DFT results

cubic perovskite TlNiF₃, biaxial ε_∥ = +1%, (110) plane / MACE-MPA-0 (machine-learned potential) / volume 14.4 Å³/atom
InAu2Sb in P4/mmm / r²SCAN / volume 23.0 Å³/atom
yttrium gold telluride YAuTe₂ in No. 164 / PBEsol / volume 26.8 Å³/atom
Hf3Ta3GeSi2 in P-62m / PBEsol / volume 17.4 Å³/atom
C10H8Cl2CuI2N2 in P-1, +1.5% uniaxial strain along [100] / rVV10 / volume 13.5 Å³/atom; vs measured: unstrained C10H8Cl2CuI2N2 (P-1): volume 13.66 Å³/atom (120 K, diffraction)
Bi₄Sb₂Se₃ in No. 164 / HSE06+D3 / volume 30.0 Å³/atom
LaRuGeSi in No. 11 / vdW-DF3-opt1 / volume 19.5 Å³/atom
ordered CaHf₀.₅Ti₀.₅O₃ in No. 87, +0.8% uniaxial deformation along [100] / HSE06 / volume 12.0 Å³/atom
ZrRuSi in P-62m / SCAN / volume 15.7 Å³/atom; vs measured: volume 15.78 Å³/atom (diffraction)
Cd₂TeSO₈ in No. 115 / PBEsol / volume 27.2 Å³/atom
gallium phosphide Ga₁₃P₂ in No. 166 / LDA / volume 22.4 Å³/atom
ordered Cs₀.₂₅Li₀.₇₅TaO₃ in No. 204 / r²SCAN / volume 11.6 Å³/atom
In₄Ga₂Te₃Se₃ in No. 156, pressurized to 8 GPa / r2SCAN+D3(BJ) / volume 25.9 Å³/atom
NbCuNi intermetallic in No. 28 / SOGGA / volume 12.8 Å³/atom
Sr₄O₂TeSe in No. 38 / SG4 / volume 26.3 Å³/atom
La6GePb2 in Amm2 / SevenNet-0 (machine-learned potential) (remark: doubtful) / volume 33.7 Å³/atom
Mg₄Ag₂Au₄InHg in No. 10 / PET-OMat-S (machine-learned potential) / volume 18.9 Å³/atom
potassium thallium calcium bromide KTlCa₂Br₆ in No. 146 / PBEsol / volume 34.0 Å³/atom
NiOF₃ in No. 12, -0.8% uniaxial deformation along [010] / rVV10 / volume 12.2 Å³/atom
Pb₃CdSSe₃ in No. 99, biaxial ε_∥ = -1%, (001) plane / PBEsol / volume 25.8 Å³/atom
RhNiCu2Al4 in Imm2 / r²SCAN / volume 12.7 Å³/atom
YReCo₄ intermetallic in No. 216 / PBEsol / volume 13.1 Å³/atom
C₁₀H₁₂N₂O₈S₂ in No. 2, pressurized to 1.5 GPa / r2SCAN+D3(BJ) / volume 9.4 Å³/atom; vs measured: C10H12N2O8S2 (P-1) at ambient pressure: volume 10.53 Å³/atom (diffraction)
ScCuSSe in No. 12 / PET-OMAD-S (machine-learned potential) / volume 18.9 Å³/atom